NaCl (common salt), (110) slab, 5.9 Å thick film
functional: WC
ionisation energy: 6.03 eV
experimental value: NaCl (Fm-3m): ionisation energy = 9 eV

Ga$_2$AlPSb$_2$ (11$\bar{2}$0) surface (P3m1, trigonal), 4.2 Å thick film
functional: RPBE
ionisation energy: 5.11 eV

TiSn$_2$S$_4$Se$_2$ (Cm, monoclinic), two-dimensional crystal, 2 layers thick
functional: PBE+D3(BJ)
remark: doubtful
ionisation energy: 6.01 eV

ilmenite-type MgSnO3 (R-3), (11-20) surface, 5.3 Å film
functional: revPBE+D3(BJ)
ionisation energy: 6.54 eV

SrSnSe2 (R-3m), (11-20) surface, 4.4 Å film
functional: DFT (PBE)
ionisation energy: 4.46 eV

Cs$_2$O$_6$BrCl (010) surface (Cm, monoclinic), 9.6 Å thick film
functional: PBE+D4
ionisation energy: 6.49 eV

zinc-blende ZnS (110) surface (F$\bar{4}$3m, cubic), 7.7 Å thick film
functional: LAK
ionisation energy: 6.46 eV
experimental value: ionisation energy = 7.5 eV ((110) face, photoemission)

Ga$_4$TeSe$_3$ (P2/m, monoclinic), two-dimensional crystal, 1-layer-thick film
functional: PBE+D3(BJ)
remark: doubtful
ionisation energy: 5.41 eV

InGa$_2$Al$_2$As$_5$ (11$\bar{2}$0) surface (R3m, rhombohedral), 8.1 Å thick film
functional: DFT (PBE)
ionisation energy: 5.07 eV

InGaSb$_2$ (11$\bar{2}$0) surface (P3m1, trigonal), 6.7 Å thick film
functional: DFT (PBE)
ionisation energy: 4.73 eV

high-temperature clinoenstatite (magnesium metasilicate), (001) slab, 4.9 Å thick film
functional: HSE06@PBE
ionisation energy: 7.12 eV

LiGaO2 (I41/amd), (001) surface, 4.3 Å film
functional: DFT (PBEsol)
ionisation energy: 5.78 eV

scheelite lanthanum orthoniobate (001) surface, 11.7 Å thick film
functional: DFT (PBE)
ionisation energy: 6.91 eV

LaSO (Cmce), (110) surface, 10.7 Å film
functional: DFT (PBEsol)
ionisation energy: 3.54 eV

Ge$_2$Si (100) surface (Pmn2$_1$, orthorhombic), 7.8 Å thick hydrogen-passivated film
functional: HSE06 hybrid DFT
ionisation energy: 4.95 eV

SbBiSeTe$_2$ (R3m, rhombohedral), two-dimensional crystal, 1-layer-thick film
functional: PBE+D3(BJ)
remark: doubtful
ionisation energy: 5.09 eV